DFT results

crystal & space group & system & method & average volume per atom [A^3/atom] & expt. \\
\hline
CaF2-type FeSi2 & - & (001) biaxial strain, ε = +1.2% & MS-PBEl & 12.9 & unstrained FeSi2 (P4/mmm): volume 12.88 Å³/atom (diffraction) \\
CaLa2PtAl3Ge2 & Amm2, No. 38 & - & MS-PBEl & 21.9 & - \\
barium magnesium oxide Ba3MgO & Pm-3m, No. 221 & (001) biaxial strain, ε = -1% & SOGGA & 32.7 & - \\
strontium cadmium tin oxide SrCdSn2O6 & R3, No. 146 & - & DFT-r2SCAN & 12.9 & - \\
Al7As5Sb2 & R3m, No. 160 & external pressure of 3 GPa & DFT-PBEsol & 23.6 & - \\
BaSbAs & Amm2, No. 38 & external pressure of 4.5 GPa & r²SCAN+SOC & 29.6 & - \\
Pd2Ni4ZnCd5 & I4/mmm & at 6 GPa & r²SCAN-L & 14.7 & - \\
Ti4InC2As & P-6m2, No. 187 & - & DFT-r2SCAN & 14.2 & - \\
Pt6In2N & Fm-3m & - & DFT-r2SCAN & 15.6 & - \\
BaZrSi2O7 & C2, No. 5 & - & r²SCAN+D3(BJ) & 13.4 & - \\
Hf2Ti4CN3 & C2 & - & r²SCAN+SOC & 12.5 & - \\
Ga3NAs2 & P3m1, No. 156 & - & SG4 & 18.6 & - \\